DFT results

DFT-r2SCAN gives PbSiC2 (P3m1) a calculated band gap of 0.49 eV.
DFT-PBEsol predicts that FeSi-type CoSi (on the lattice of CoGe) has a bulk modulus B0 of 109 GPa. When unstrained CoSi (P213) is measured, the bulk modulus is 207 GPa.
DFT (LDA) predicts that Pt3TeSe5 (P3m1) (remark: doubtful: it includes the strain energy of another functional's geometry) has a formation energy per atom of -0.40 eV atom⁻¹.
DFT-PBE predicts that cubic antiperovskite Na3OI (+2.4% biaxial strain in the (001) plane) has a softest optical mode frequency at q = 0 (negative if unstable) of 86.61 1/cm, a direction-averaged optical dielectric constant of 3.669 and an orientationally averaged refractive index in the long-wavelength limit of 1.915.
PET-OMAD-S (machine-learned potential) gives TiZnCu2S4 (I-42m) a bulk modulus B0 of 86 GPa.
DFT-PBEsol predicts that epsilon-TiH2 (+1.6% biaxial strain in the (001) plane, other dimensions held) (remark: without LO-TO splitting) has a highest-frequency Γ mode without LO–TO splitting of 1342 1/cm.
EAM (force field) gives TaW (Cmmm) (remark: without LO-TO splitting) a highest-frequency Γ mode without LO–TO splitting of 199 1/cm.
r2SCAN+D4 predicts that Cd2AsPTe6 (Cm) (-1.5% uniaxial strain along [010]) has a calculated band gap of 0.19 eV.
PET-OMAD-S (machine-learned potential) gives WO2 (Pa-3) (on the lattice of SnO2) a speed of sound (longitudinal, polycrystalline) of 4.765 km/s, a polycrystalline shear wave velocity of 1.529 km/s and an elastic Debye temperature θD of 232.1 K.
DFT-PBEsol gives ordered Hf0.75Zr0.25N (Cmmm) (remark: without LO-TO splitting) a highest-frequency Γ mode without LO–TO splitting of 536 1/cm.
rev-vdW-DF2 gives TiMnO2Br2 (Pmm2) (-1% uniaxial strain along [100]) a longest Br–X distance (X = first-shell neighbor) of 2.595 Å and an average transverse strain of 0.265 %.
PET-MAD-S 1.6+D3(BJ) (machine-learned potential) predicts that ordered In0.125Ga0.875P (P3m1) has an average volume per atom of 20.6 Å³ per atom.
MACE-MPA-0 (machine-learned potential) predicts that SnPbSi6 (P-42m) has a formation energy per atom of 0.21 eV atom⁻¹.
MACE-MPA-0+D3(BJ) (machine-learned potential) gives ordered WS1.5Se0.5 (P21/m) an average volume per atom of 18.4 Å³ per atom.
DFT-PBEsol predicts that MnFePtNi5 (Pmm2) (on the lattice of MnFeCoNi5) has a near-Fermi-level density of states (DOS, window half-width ≈ 0.2 eV) of 0.797 states/eV per atom, a spin polarization near the Fermi level of -17.06 % and a max. atomic spin moment ms of 3.054 μ_B.
DFT-r2SCAN gives Ge2Sb2Se2Te3 (Cm) an average volume per atom of 29.7 Å³ per atom.
DFT-PBEsol gives SbGa2AlN4 (P3m1) a density of 5.700 g/cm3, an average nearest-neighbor distance ⟨dNN⟩ of 1.963 Å, a unit-cell edge length a of 3.190 Å, a unit cell dimension c of 11.38 Å and an avg. NN distance at the Sb site (4 neighbors) of 2.306 Å.
EAM (force field) gives AlCoNi (F-43m) (remark: without LO-TO splitting) a highest-frequency Γ mode without LO–TO splitting of 282 1/cm.
GLLB-SC gives moissanite-6H (SiC) (+5.4% shear strain between [11-20] and [0001]) a calculated band gap of 2.97 eV. Experiment gives unstrained SiC (6H, P63mc) a band gap of 3.0 eV (298 K).
GFN1-xTB (tight binding) predicts that TiSi2N4 (I-42d) has an average volume per atom of 10.3 Å³ per atom.
DFT-PBEsol predicts that Mg2STe (P3m1) has a bulk modulus B0 of 44 GPa.
DFT-PBEsol gives Hf4CN3 (R-3m) a formation energy per atom of -1.77 eV atom⁻¹.
HSE06@PBE predicts that cubic CdF2 (at 12 GPa) has a calculated direct gap Eg,dir of 5.744 eV. When CdF2 (Fm-3m) at ambient pressure is measured, the smallest direct gap is 8.7 eV.
PET-OMat-S (machine-learned potential) gives Tb2BiO2 (I4/mmm) (+1.5% biaxial strain in the (100) plane) an average volume per atom of 21.2 Å³ per atom.
PBE+U predicts that Mn6SbCoO12 (P1) has a unit-cell edge length a of 6.521 Å, a b of 6.521 Å and a unit cell dimension c of 6.568 Å.
PBE+D3(BJ) predicts that ordered InSe0.25S0.75 (P1) (+1.5% biaxial strain in the (001) plane) has an electron effective mass m* of 0.27 m₀.
WC predicts that ordered Hf0.5Ti0.5S2 (P21/m) (remark: doubtful: it includes the strain energy of another functional's geometry) has a formation energy per atom of -1.52 eV atom⁻¹.
DFT-PBE predicts that Co3Mn3AsP2 (P-62m) has a magnetic moment per atom of 1.02 μB/atom.
DFT-PBEsol gives ordered Ba0.5Sr0.5TiO3 (Amm2) (-1% biaxial strain in the (010) plane) a hole conductivity effective mass (directional harmonic mean) of 1.172 m₀, an E_strained − E_unstrained of 2.893 meV atom⁻¹ and a direction-averaged in-plane stress σip (positive for tension) of -3.696 GPa.
DFT (LDA) predicts that Pt2Al3 (P-3m1) (at 8 GPa) has an average volume per atom of 15.0 Å³ per atom.
WC predicts that SrS (Fm-3m) (on the lattice of CaS) has a calculated direct gap Eg,dir of 2.269 eV. Measurements on unstrained SrS (phase not stated) find a smallest direct gap of 4.83 eV (2 K, at X).
PET-OMAD-S (machine-learned potential) predicts that Ge2SSe (P4/mmm) has a Voigt–Reuss–Hill shear modulus of 34.93 GPa, an aggregate Young's modulus Y (VRH) of 88.88 GPa, a c11 of 110.5 GPa, a c12 of 72.09 GPa, a c13 of 12.56 GPa and a c33 of 169.9 GPa.